Computed values

Task: estimate the PBE+D3(BJ) result for substitutional As on the Se site (As_{Se}) (site 2 of 2) in Hf3S4Se2 in No. 8 (1 in 6).
Answer: lattice constant a 13.34 Å, lattice constant b 3.601 Å, lattice constant c 8.627 Å, mean distance from the doped site to its 3 nearest neighbours 2.685 Å and change in volume per atom -0.995 %

Q: What does PBE give for substitutional Al on the Si site (Al_{Si}) in Si3Ge5 in No. 215 (1 in 12)?
A: The lattice constant a is 5.661 Å, the mean distance from the doped site to its 4 nearest neighbours is 2.480 Å and the change in volume per atom is 0.676 %.

Q: What does PBEsol give for substitutional Zn on the Al site (Zn_{Al}) in In5AlP6 in No. 115 (1 in 4)?
A: The lattice constant a is 4.099 Å, the lattice constant c is 17.46 Å, the mean distance from the doped site to its 4 nearest neighbours is 2.389 Å and the change in volume per atom is -0.164 %.

Measurements on Mn5Si3 (P63/mcm) find a = 6.912, c = 4.812 Å.
Task: estimate the PBE result for hexagonal Mn5Si3 in P63/mcm.
Answer: lattice constant a 6.889 Å and lattice constant c 4.782 Å

Task: estimate the PBEsol result for substitutional Sb (Sb_{Se}) in trigonal Se (under +1.6% of biaxial strain in the (0001) plane, 11.1% Sb).
Answer: lattice constant a 4.123 Å, lattice constant c 5.065 Å, mean distance from the doped site to its 2 nearest neighbours 2.677 Å and change in volume per atom -0.095 %

Task: estimate the PBE result for CaZrPt6 in No. 123.
Answer: lattice constant a 4.077 Å, lattice constant c 8.111 Å, density 16.03 g/cm³, mean distance to the nearest neighbour 2.839 Å and mean distance from Ca to its 12 nearest neighbours 2.912 Å

Q: What does LDA give for TaMnRuAl in No. 216?
A: The lattice constant a is 5.996 Å.

Q: What does PBEsol give for substitutional Si on the As site (Si_{As}) in SrAs2O6 in No. 162 (1 in 6)?
A: The lattice constant a is 4.872 Å, the lattice constant c is 5.438 Å, the mean distance from the doped site to its 6 nearest neighbours is 1.794 Å and the change in volume per atom is -1.183 %.

Q: What does PBEsol give for substitutional Al on the Si site (Al_{Si}) in wurtzite SiC (1 in 18)?
A: The lattice constant a is 3.084 Å, the lattice constant c is 5.074 Å, the mean distance from the doped site to its 4 nearest neighbours is 1.983 Å and the change in volume per atom is 0.908 %.

Task: estimate the LDA result for PdPt in No. 129.
Answer: lattice constant a 2.744 Å, lattice constant c 15.43 Å, density 17.25 g/cm³, mean distance to the nearest neighbour 2.726 Å and shortest distance between two atoms 2.714 Å

Q: What does PBEsol give for substitutional P (P_{C}) in C in No. 166 (under +0.5% of biaxial strain in the (111) plane, 3.12% P)?
A: The lattice constant a is 2.528 Å, the lattice constant c is 6.275 Å, the mean distance from the doped site to its 4 nearest neighbours is 1.713 Å and the change in volume per atom is 2.087 %.

In experiments on Gd4TiO4Se4 (C2/m), a = 15.79, c = 9.664 Å (295 K, powder XRD, on the paper's own axes).
Task: estimate the PBEsol result for Gd4TiO4Se4 in No. 12 (remark: doubtful).
Answer: lattice constant a 15.72 Å, lattice constant b 3.725 Å, lattice constant c 9.595 Å and β of the conventional cell 117.9 °

Task: estimate the PBEsol result for substitutional Pb on the Al site (Pb_{Al}) (next to 4 Al and 10 Li) in Li5Al4 in No. 164 (1 in 16).
Answer: lattice constant a 4.462 Å, lattice constant c 8.414 Å, mean distance from the doped site to its 14 nearest neighbours 2.993 Å and change in volume per atom 2.313 %

Q: What does PBE give for substitutional Ga on the Zn site (Ga_{Zn}) (site 4 of 6) in Zn6S5Se in No. 156 (1 in 18)?
A: The lattice constant a is 3.895 Å, the lattice constant c is 19.12 Å, the mean distance from the doped site to its 4 nearest neighbours is 2.505 Å and the change in volume per atom is 1.306 %.

Q: What does r2SCAN give for In3As2Sb in No. 1?
A: The lattice constant a is 4.421 Å, the lattice constant b is 7.685 Å and the lattice constant c is 11.71 Å.

Q: What does PBE give for substitutional Zr on the Ti site (Zr_{Ti}) in a sheet of TiSe2 (1 in 12)?
A: The lattice constant a is 3.562 Å, the height between the outermost atoms is 3.163 Å, the mean distance from the doped site to its 6 nearest neighbours is 2.668 Å and the change in area per atom is 1.231 %.

Q: What does PBEsol give for Bi substituting for Te (site 2 of 2) in Zn3STe2 in P3m1 (25% Bi)?
A: The lattice constant a is 4.087 Å, the lattice constant c is 10.37 Å, the mean distance from the doped site to its 4 nearest neighbours is 2.707 Å and the change in volume per atom is 0.783 %.

Task: estimate the rev-vdW-DF2 result for CdHfCl6 in No. 166.
Answer: lattice constant a 12.11 Å, lattice constant c 6.554 Å, density 3.014 g/cm³, mean distance to the nearest neighbour 2.487 Å and mean distance from Cd to its 6 nearest neighbours 2.669 Å

Q: What does r2SCAN give for F substituting for O (4-fold site) in Sc2O3 in C2/m (1 in 18)?
A: The lattice constant a is 11.87 Å, the lattice constant b is 3.146 Å, the lattice constant c is 6.787 Å, the mean distance from the doped site to its 4 nearest neighbours is 2.243 Å and the change in volume per atom is 0.422 %.

Q: What does PBEsol give for GeSi11 in P1?
A: The lattice constant a is 3.865 Å, the lattice constant b is 6.685 Å, the lattice constant c is 10.20 Å, the density is 2.597 g/cm³, the mean distance to the nearest neighbour is 2.356 Å and the mean distance from Ge to its 4 nearest neighbours is 2.396 Å.

Task: estimate the PBE result for AlGa5P6 in No. 8.
Answer: lattice constant a 6.742 Å, lattice constant b 11.68 Å, lattice constant c 6.742 Å, density 3.726 g/cm³, mean distance to the nearest neighbour 2.382 Å and β of the conventional cell 109.5 °

In the lab, CdI2 (P-3m1) shows a = 4.24 Å (CdI2 type) and a density of 5.67 g/cm³ (α (C6)).
Task: estimate the PBE+D3(BJ) result for 2H-CdI2.
Answer: lattice constant a 4.243 Å, lattice constant c 6.819 Å, density 5.719 g/cm³, mean distance to the nearest neighbour 2.999 Å and mean spacing of the layers 6.819 Å

Q: What does PBE give for FePd in R-3m?
A: The lattice constant a is 2.722 Å and the lattice constant c is 13.04 Å.

Experimentally, Na6MnCl8 (Fm-3m) has a = 11.227 Å (diffraction).
Task: estimate the PBEsol result for Suzuki phase Na6MnCl8.
Answer: lattice constant a 11.15 Å